DFT results

PBEsol gives fluorite CaF<sub>2</sub> an atomic volume of 13.3 Å³/atom. Measurements on it find a volume of 13.58 Å³/atom (diffraction).
LAK predicts that CoCu (space group P-6m2) has a theoretical bandgap of 0.00 eV.
PBE predicts that Fe3Co5 (space group Pmm2) (+1.5% uniaxial strain along [001]) has a distance from iron to the furthest atom in its first coordination sphere of 2.485 Å and a mean transverse strain ε<sub>trans</sub> of -0.378 %.
MACE-MPA-0 (machine-learned potential) gives Si<sub>3</sub>GeP<sub>4</sub>SeO (space group P1) (remark: without LO-TO splitting) a maximum zone-center phonon frequency (no LO-TO splitting) of 807 cm^-1.
PW91 predicts that MoCo<sub>2</sub>Al (space group P4/mmm) has an atomic volume of 12.6 Å³/atom.
PBE predicts that La<sub>2</sub>Ag<sub>3</sub>Au<sub>3</sub>Al<sub>4</sub> (space group Amm2) has a heat of formation of -0.53 eV/atom.
PBE gives hcp Ni an atomic volume of 10.9 Å³/atom. In experiments on Ni (Fm-3m), the volume is 10.94 Å³/atom (diffraction).
PBE gives B2 TiRu (biaxially strained by +1.2% in the (111) plane) a lowest optical-branch frequency at the BZ center (negative for an imaginary mode) of 208.4 cm^-1.
PBE gives RuV<sub>2</sub>NbO<sub>8</sub> (space group Cm) (uniaxially strained by +2.25% along [001], zero transverse strain) an electronic density of states near the Fermi level (within about 0.4 eV) of 0.326 states/eV per atom, a spin polarization around the Fermi energy of 51.94 % and a maximum site-projected spin moment of 0.846 Bohr magnetons.
PBEsol predicts that ordered Mg<sub>0.5</sub>Zn<sub>0.5</sub>O (space group R3m) has an atomic volume of 11.9 Å³/atom.
PBEsol gives rocksalt ZrN (space group Fm-3m) (biaxially strained by +1.5% in the (001) plane) (remark: without LO-TO splitting) a maximum zone-center phonon frequency (no LO-TO splitting) of 511 cm^-1.
vdW-DF2 gives SiO2 (space group P6222) an atomic volume of 14.4 Å³/atom. As measured, it has a volume of 13.23 Å³/atom (diffraction).